| compound | symmetry | system | method | remark | result | observed |
|---|---|---|---|---|---|---|
| Ca₂SiB₂O₇ | P4̄2₁m, #113 | - | r²SCANh | - | magnetic moment per atom 0.00 μB/atom | - |
| CaV₂O₆ | C2/m, #12 | - | DFT (r2SCAN) | without LO-TO splitting | maximum zone-center phonon frequency (no LO-TO splitting) 1001 cm-1 | highest zone-centre phonon 958 cm⁻¹ (powder, Raman spectroscopy) |
| SrGeF₆ | R3̄, #148 | - | r²SCAN+rVV10 | - | modulus of rigidity 11 GPa; E-modulus 29 GPa | - |
| Sr3Al2As4 | C2/c | - | r²SCANh | - | magnetic moment per atom 0.00 μB/atom | - |
| Ca₅Au₃ | I4/mcm, #140 | - | r²SCAN+rVV10, for the best-conducting or the mean polarisation | above a zero of ε1 at 3.68 eV that is too damped to count | energy of the lowest-lying plasmon mode for the most conducting or the mean polarization 10.26 eV | - |
| CuAlTeS | I212121 | - | DFT (r2SCAN) | - | V/N 22.6 Å³/atom | - |
| LiCu₂AsS₄ | I4̄2m, #121 | - | DFT (r2SCAN) | - | lattice thermal conductivity along the most conductive direction at 300 K (BTE, r2SCAN) 4.98 W/(m K) | - |
| Mo₂SbAs₃O₁₂ | Pm, #6 | - | DFT (r2SCAN) | - | theoretical band gap 2.37 eV | - |
| ordered MgTe₀.₅Se₀.₅ | R3m, #160 | - | DFT (r2SCAN) | - | incompressibility 42 GPa | - |
| Sr₂Pt₆Zn₃ | R3̄c, #167 | - | DFT (r2SCAN) | - | incompressibility 124 GPa | - |
| ReRu₃ | P6₃/mmc, #194 | - | DFT (r2SCAN) | - | density ρ 14.77 g cm⁻³; energy relative to the most stable decomposition products -29 meV per atom; cohesive energy of the solid 6.70 eV/atom; N(EF) 0.64 per eV per atom | - |
| zinc-blende CdTe | F-43m | - | r²SCAN+rVV10 | - | orientation-averaged dn/dp -8.49 10⁻³ per GPa; maximum stress-optic coefficient 51.96 per TPa; highest AO figure of merit for longitudinal acoustic waves 23.80 10⁻¹⁵ s³/kg; maximum Brillouin figure of merit n⁷p²/(ρv) 7.9 10⁻⁹ m² s/kg | - |
| Bi₂O₂Se | I4/mmm, #139 | - | DFT (r2SCAN) | - | V/N 18.6 Å³/atom | volume 18.49 Å³/atom (diffraction) |
| Ca₂ZnN₂ | I4/mmm, #139 | - | MPB, on r²SCAN with the gap of HSE06 | - | minimum pitch between two waveguides at 1550 nm 1565 nm | - |
| CaMg3(CO3)4 | R-3 | - | DFT (r2SCAN) | - | magnetic moment per atom 0.00 μB/atom | - |
| BaPtIn₃ | I4mm, #107 | - | DFT (r2SCAN) | - | V/N 26.9 Å³/atom | - |
| MgV₄O₁₀ | Amm2, #38 | temperature: 300 | r²SCAN+U | without scattering by spins | maximum directional κL at 300 K from the r2SCAN+U phonon Boltzmann transport equation 3.70 W/(m K); directionally averaged isotopically pure lattice thermal conductivity κ_lat at 300 K from the Boltzmann transport equation with r²SCAN+U 2.92 W/(m K); a-axis lattice thermal conductivity κ_lat at 300 K (r2SCAN+U, phonon BTE) 3.33 W/(m K); b-axis lattice thermal conductivity κl at T = 300 K from Boltzmann transport theory at the r²SCAN+U level 3.70 W/(m K) | - |
| YAg₃O₄ | Pm3̄n, #223 | - | DFT (r2SCAN) | - | modulus of rigidity 13 GPa; E-modulus 36 GPa | - |
| AgGaGeS4 | I-4 | - | DFT (r2SCAN) | - | incompressibility 40 GPa | - |
| Ta₆O | C2/m, #12 | - | DFT (r2SCAN) | - | density ρ 16.09 g cm⁻³; energy relative to the most stable decomposition products 10 meV per atom; cohesive energy of the solid 7.79 eV/atom; N(EF) 0.52 per eV per atom | - |
| MgZn2Te3 | Cc | - | DFT (r2SCAN) | - | density ρ 4.92 g cm⁻³; energy relative to the most stable decomposition products 13 meV per atom; cohesive energy of the solid 2.63 eV/atom | - |
| BiInSe₃ | R3m, #160 | - | perturbation theory (r²SCAN) | - | ion-clamped dielectric constant passed to AMSET 12.0 | - |
| In5S7 | C2/m | - | phonons alone in r²SCAN, at 300 K | - | r2SCAN electron mean free path at 300 K, including any spin-orbit correction 6.9 nm; ρph(300 K) from r2SCAN with any SOC correction 110.16 μΩ·cm | - |
| MgSb₄Se₇ | P3̄m1, #164 | temperature: 900, bands: hse06, carriers: holes, doping: 19 | strained cells' stresses (r²SCAN+rVV10) | - | input longitudinal modulus for the AMSET calculation 69 GPa | - |